Simulation summary

r2SCAN+rVV10 predicts that Bi2Se [P-3m1] has a net spin moment of 0.00 μ_B/atom.

DFT-r2SCAN predicts that LiTiTa3N5 [Pmm2] has a bulk resistivity times mean free path, ρ_0λ of 25.7 10⁻¹⁶ Ω m², a resistivity–mean free path product along the most favorable axis of 20.7 10⁻¹⁶ Ω m², a resistivity times electron mean free path along the axis where the product is largest of 41.0 10⁻¹⁶ Ω m² and a signed spin polarisation of the current (majority +, minority −) of 0.00 %.

r2SCAN+rVV10 predicts that TlBiTe2 [R-3m] (no spin) has a calculated band-gap energy of 0.55 eV.

GW (G0W0 from r2SCAN) gives MgIn2O4 [Imma] (start: r²SCAN) a calculated band-gap energy of 3.52 eV.

DFT-r2SCAN gives Ti9N7(0 1 0) surface [C2/m] a γ_surf of 1.61 J/m2.

r2SCAN+rVV10 gives Be24Hf23Zr2Te24 [Pmm2] a K_0 of 55 GPa.

DFT-r2SCAN predicts that FeRuIrGe(1 0 0) surface [P2_1/m] has a γ_surf of 1.80 J/m2.

r2SCAN+rVV10 predicts that a (1 0 0)-oriented surface of yttrium platinum antimonide (YPtSb) [F-43m] has a γ_surf of 1.41 J/m2.

DFT-r2SCAN gives RbNdS2 [P6_3mc] a mean atomic volume of 29.8 A^3/atom. As measured, RbNdS2 (R-3m) has a volume of 29.06 Å³/atom (293 K, diffraction).

DFT-r2SCAN predicts that Sc2RhGa [Fm-3m] has an E_form of -0.82 eV atom⁻¹.

DFT-r2SCAN predicts that Hf9Si8N16(0001) surface [P31m] has a r2SCAN molecular adsorption energy of H2O of -0.15 eV.

DFT-r2SCAN predicts that TaNb4S4 [Pm] has a net spin moment of 0.00 μ_B/atom.

r2SCAN+U ΔSCF, scaled to measurement predicts that Lu3YO6 [R-3] has a predicted lowest Ce³⁺ 4f → 5d excitation energy of 2.46 eV.

DFT-r2SCAN predicts that Si3CO4 [Cmcm] has a r2SCAN high-frequency relative permittivity of 3.00.

r2SCAN+U gives Ni8CrGe7Te8O48 [P1] an elastic shear modulus of 85 GPa and an elastic modulus (E) of 216 GPa.

MS2 predicts that interstitial oxygen in Nb3B2 [P4/mbm] has a relaxation volume of one O interstitial of 7.5 Å³.

DFT-HSE06 gives Cs2SrCaBr6 [P2_1/c] a calculated band-gap energy of 5.74 eV.

DFT-r2SCAN predicts that MgZn2Mo2O9 [P21/m] has a theoretical density of 3.98 g/cm³, an energy above the convex hull of competing phases of 17 meV/atom and a cohesive energy of 5.10 eV atom⁻¹.

r2SCAN+rVV10 predicts that RbLiBa2Th4CO3F12 [Cmme] has a mean atomic volume of 15.2 A^3/atom.

DFT-r2SCAN predicts that TaVO5 [Pnma] has a K_0 of 51 GPa.

DFT-r2SCAN predicts that NaCl-type gadolinium(III) nitride has a K_0 of 159 GPa.

DFT-r2SCAN gives Y2RuAl(1 1 1) surface [Fm-3m] a γ_surf of 1.21 J/m2.

RPBE predicts that Co2GaB2(0 1 0) surface [Immm] (slab: large) has a RPBE ΔE_ads(*C) of 3.04 eV, a RPBE ΔE_ads(*O) of 0.40 eV and a RPBE adsorption energy of C relative to that of O of 2.65 eV.

DFT-r2SCAN predicts that Th5Be4Ga2Si5 [P-6m2] has a mean atomic volume of 19.9 A^3/atom.

HSEsol gives Pb31TeSe32 [P1] an E_form of -0.56 eV atom⁻¹.

r2SCAN+rVV10 gives Sr2PtO3 [Ama2] a K_0 of 102 GPa.

r2SCAN+rVV10 predicts that Mg4Cd4O(O2)F12 [R3m] has an E_form of -2.85 eV atom⁻¹.

DFT-HSE06 gives InAlP2 [F-43m] a calculated band-gap energy of 1.94 eV. In experiments on In0.5Al0.5P (zincblende random alloy, F-43m), the smallest direct gap is 2.6 eV (film, low-temperature optical absorption).

r2SCAN+rVV10 predicts that Cs2C14Te3(0 0 1) surface [P1] has a γ_surf of 0.11 J/m2.

DFT-r2SCAN gives the (20-21) surface of CuBe3 [P63/mmc] a γ_surf of 2.01 J/m2.

DFT-r2SCAN gives In4AlN5 [Cm] an E_form of -0.37 eV atom⁻¹.

DFT-r2SCAN predicts that Ba4Ge3O10 [C2] has an E_form of -2.55 eV atom⁻¹.